Within RPBE, zincblende zinc telluride (-0.5% biaxial strain in the (110) plane) is found to have a mean electron mass of 0.10 m_e. In the lab, unstrained ZnTe (F-43m) shows an electron mass of 0.12 m_e (weighted average over directions). Within PET-OMAD-S (machine-learned potential), Ir3Ni (space group P-6m2) (remark: without LO-TO splitting) is found to have a top optical phonon of 260 cm-1. Within PBEsol, C2SiTi (space group R3m) is found to have a hole mass (harmonic mean over directions) of 1.373 m_e, a shear modulus (Hill average) of 64.17 GPa, a Young's modulus (Hill average) of 173.0 GPa, an elastic constant C11 of 349.7 GPa and an elastic constant C12 of 112.9 GPa. Al2GaP3 (space group I-4m2) (+0.8% uniaxial strain along [001]) was studied in r2SCAN+D3(BJ), where its hole mass (harmonic mean over directions) equals 0.318 m_e, its energy relative to the unstrained cell equals 0.375 meV/atom and its uniaxial stress, positive in tension equals 0.769 GPa. Within PET-OMAD-S (machine-learned potential), A-lanthanum oxide (remark: doubtful: it relaxed to a cell whose proportions differ from the given one's by over 8%) is found to have a shear modulus (Hill average) of 94.06 GPa, a Young's modulus (Hill average) of 233.0 GPa, an elastic constant C11 of 346.2 GPa, an elastic constant C12 of 68.60 GPa, an elastic constant C13 of 92.08 GPa and an elastic constant C33 of 184.7 GPa. nickel antimonide (space group P6_3/mmc) (on the lattice of NiAs) was studied in r²SCAN, where its net moment equals 0.00 μB/atom. 2H delafossite copper indium oxide was studied in PBEsol, where its lattice constant a equals 3.310 Å, its lattice constant c equals 11.54 Å, its density equals 6.380 g/cm³, its mean distance to the nearest neighbour equals 1.915 Å, its shortest distance from Cu to its first shell of neighbours equals 1.824 Å and its longest distance from Cu to its first shell of neighbours equals 1.824 Å. zincblende zinc sulfide (space group F-43m) was studied in SevenNet-l3i5 (machine-learned potential), where its volume equals 20.2 Å³/atom. As measured, ZnS (F-43m) has a volume of 19.09 Å³/atom (diffraction).